Simulation summary

Sn9Si3O16 (C222) / r2SCAN / cell volume per atom 14.4 Å³ per atom
Sr2HfSnO6 (I4/m) / MACE-MPA-0+D3(BJ) (machine-learned potential) / cell volume per atom 13.5 Å³ per atom
Cu2GaInSe4 (I-4), +1.2% biaxial strain in the (001) plane / PET-OMat-S (machine-learned potential) / cell volume per atom 24.2 Å³ per atom
ordered Mg0.6Zn0.4O (I4/mmm) / r2SCAN / cell volume per atom 9.5 Å³ per atom
ordered CsBr0.5I0.5 (P4/mmm) / PBE / cell volume per atom 46.6 Å³ per atom
Pr3InN (Pm-3m), -1.6% biaxial strain in the (001) plane / PET-OMat-S (machine-learned potential) / cell volume per atom 25.7 Å³ per atom; vs experiment: unstrained Pr3InN (Pm-3m): volume = 25.14 Å³/atom (diffraction)
ilmenite (TiFeO3) / PBEsol / cell volume per atom 10.1 Å³ per atom; vs experiment: volume = 10.53 Å³/atom (diffraction)
rock-salt SrSe (Fm-3m), +2.4% uniaxial strain along [001] / PBE+D3(BJ) / cell volume per atom 30.4 Å³ per atom; vs experiment: unstrained SrSe (Fm-3m): volume = 30.23 Å³/atom (diffraction)
hafnium disulfide (HfS2) (I41/amd) / PBE / cell volume per atom 23.9 Å³ per atom
TiVCo2Si2 (Pmc21), +1.2% uniaxial strain along [001] / PBE / cell volume per atom 12.6 Å³ per atom
Si2CGe (Pmn21), -0.75% biaxial strain in the (001) plane / TPSS / cell volume per atom 14.8 Å³ per atom
PdSe2 (Pa-3) / r2SCAN / cell volume per atom 20.2 Å³ per atom; vs experiment: PdSe2 (Pbca): volume = 21.20 Å³/atom (diffraction)
sinoite (disilicon dinitride oxide), at 4 GPa / AM05 / cell volume per atom 11.6 Å³ per atom; vs experiment: Si2N2O (Cmc21) at ambient pressure: volume = 11.76 Å³/atom (diffraction)
Mg4ZnO5 (R-3m), +3% biaxial strain in the (10-10) plane / PBE / cell volume per atom 10.2 Å³ per atom
HfSnO4 (Cmmm), at 2.5 GPa / PBEsol / cell volume per atom 12.2 Å³ per atom
Ge3Si (R-3m) / GFN1-xTB (tight binding) / cell volume per atom 23.7 Å³ per atom
AlB5N6 (P3m1), -2% uniaxial strain along [1-100] / PBE / cell volume per atom 6.6 Å³ per atom
CrMoO6 (P4/mmm) / PBE / cell volume per atom 13.0 Å³ per atom
CaHgCl3 (R3c) / PBEsol / cell volume per atom 27.6 Å³ per atom
PtCo2Al6 (Immm) / PET-OMat-S (machine-learned potential) / cell volume per atom 15.9 Å³ per atom
Ruddlesden–Popper Li2SrNb2O7 (I4/mmm) / MACE-MPA-0 (machine-learned potential) / cell volume per atom 12.4 Å³ per atom; vs experiment: volume = 11.76 Å³/atom (diffraction)
Nb2Mo4IrPt (Pm), -0.8% uniaxial strain along [010] / r2SCAN / cell volume per atom 15.9 Å³ per atom
ordered Sn0.5Si0.5O2 (P21/c) / vdW-DF-cx / cell volume per atom 10.1 Å³ per atom
Sr2CrHfO6 (Fm-3m) / r2SCAN / cell volume per atom 12.4 Å³ per atom